{"formula": "ZnBiO2I", "sg": "I4mm", "xc": "AM05", "volume per atom [A^3/atom]": 20.3}
{"formula": "Hf4Nb4ZnIn", "sg": "Cmmm", "xc": "HSE12s", "volume per atom [A^3/atom]": 19.8}
{"formula": "FeIr2Mg3", "sg": "P4/mmm", "xc": "DFT (r2SCAN)", "remark": "not the ground state", "volume per atom [A^3/atom]": 15.1}
{"formula": "ordered In0.5Ga0.5S", "sg": "R3m", "xc": "DFT (LDA)", "volume per atom [A^3/atom]": 22.7}
{"formula": "GaAl2P3", "sg": "Imm2", "case": "under uniaxial strain of +2% in the [100] direction", "xc": "DFT (PBEsol)", "volume per atom [A^3/atom]": 20.5}
{"formula": "Sr2PdO4", "sg": "Cmmm", "xc": "AM05", "volume per atom [A^3/atom]": 16.6}
{"formula": "LiNbO3-type zinc metagermanate", "sg": "R3c", "xc": "DFT (r2SCAN)", "volume per atom [A^3/atom]": 9.5}
{"formula": "CoPt3", "sg": "Pm-3m", "case": "+1.5% biaxial strain in the (001) plane", "xc": "DFT (PBEsol)", "volume per atom [A^3/atom]": 14.2, "measured": "unstrained CoPt3 (Pm-3m): volume = 14.06 Å³/atom (diffraction)"}
{"formula": "MgPtAgIn", "sg": "F-43m", "xc": "PET-OMAD-S (machine-learned potential)", "volume per atom [A^3/atom]": 17.2}
{"formula": "Hf2Pd3Pt3", "sg": "Fmmm", "xc": "DFT (PBEsol)", "volume per atom [A^3/atom]": 15.6}
{"formula": "CdHg5Te6", "sg": "P3m1", "case": "under uniaxial strain of -1.6% in the [0001] direction", "xc": "DFT (r2SCAN)", "volume per atom [A^3/atom]": 35.2}
{"formula": "ZrNi4Ga", "sg": "F-43m", "xc": "DFT (r2SCAN)", "volume per atom [A^3/atom]": 12.7}
{"formula": "In2AlBAs4", "sg": "Amm2", "case": "biaxially strained by +2.25% in the (001) plane", "xc": "MACE-MPA-0+D3(BJ) (machine-learned potential)", "volume per atom [A^3/atom]": 23.6}
{"formula": "face-centered cubic iridium", "case": "under uniaxial strain of -2.25% in the [111] direction", "xc": "MEAM (force field)", "volume per atom [A^3/atom]": 14.0, "measured": "unstrained Ir (Fm-3m): volume = 14.15 Å³/atom (diffraction)"}
{"formula": "B2 cobalt monoaluminide", "sg": "Pm-3m", "case": "biaxially strained by +3% in the (111) plane", "xc": "HSE03", "volume per atom [A^3/atom]": 11.7}
{"formula": "CGe3", "sg": "P-4m2", "xc": "DFT (PBEsol)", "volume per atom [A^3/atom]": 16.8}